First-principles data

Sc₃WO₆ [R3] was studied in r2SCAN+U, where its density equals 5.72 g/cm³ and its energy above competing phases equals 107 meV/atom.

Within DFT-r2SCAN, Zn2PN3 [Cc] (species: N2, start: crystal) (remark: the crystal is unstable) is found to have an energy to give off N2 of 1.61 eV per molecule.

Within r2SCAN+rVV10, the Ti₂TaNb₇Te₁₆ (101̄1) surface [P6̄m2] is found to have a surface energy of 0.83 J/m².

Within SCAN, potassium amide [P2₁/m] is found to have a net magnetic moment of 0.00 μB per atom.

Within DFT-r2SCAN, In₃N [R3m] is found to have a net magnetic moment of 0.00 μB per atom.

Within DFT-r2SCAN, L12 NiPd₃ is found to have a formation energy of 0.03 eV per atom.

the PdAu (001) surface [I4₁/amd] was studied in DFT-r2SCAN, where its surface energy equals 1.48 J/m².

TiMnRuAl [F-43m] was studied in DFT-r2SCAN, where its largest atomic moment equals 3.15 μB, its magnetisation equals 0.00 T, its size of the spin polarisation at Fermi level equals 0.00 % and its lead of parallel spins over the best other order equals -40 meV per magnetic atom.

Within DFT-r2SCAN, magnesium aluminate [R3̄m] is found to have a bulk modulus of 94 GPa. Experimentally, MgAl2O4 (Fd-3m) has a bulk modulus of 197 GPa (polycrystal, 294 K, impulse excitation).

Pd₃Sb₂S₆ [R3̄m] (spin polarization neglected) was studied in vdW-DF3-opt2, where its volume equals 26.7 Å³ per atom.

Within DFT-HSE06, r-boron monosulfide is found to have a calculated band gap of 2.95 eV. Measurements on BS (R-3m) find an optical gap of 3.1 eV (rhombohedral (r-BS), powder, absorption onset at 400 nm, p-type, UV-vis absorption).

K₂SrTc₂O₅F₂ [I4/mmm] was studied in DFT-r2SCAN, where its net magnetic moment equals 0.00 μB per atom.

Ir₂WO₇ [Pc] was studied in r2SCAN+rVV10 (remark: the magnetic order is undecided), where its net magnetic moment equals 0.02 μB per atom.

Within PET-MAD scaled to r2SCAN, in a cluster expansion on structures that the potential relaxed and DFT didn't, LiHfPtAl [F-43m] (pair: Al Hf) is found to have a share of antisites at 1000 K by a learned potential's cluster expansion, scaled to DFT of 0.0 % and an ordering energy by a learned potential's cluster expansion, scaled to DFT of 196 meV per atom.

Within DFT-PBEsol, the orthorhombic CaNbO₃ (010) surface is found to have a surface energy of 1.38 J/m².

Within DFT-r2SCAN, the hexagonal lanthanum oxide (011̄1) surface is found to have a surface energy of 0.76 J/m².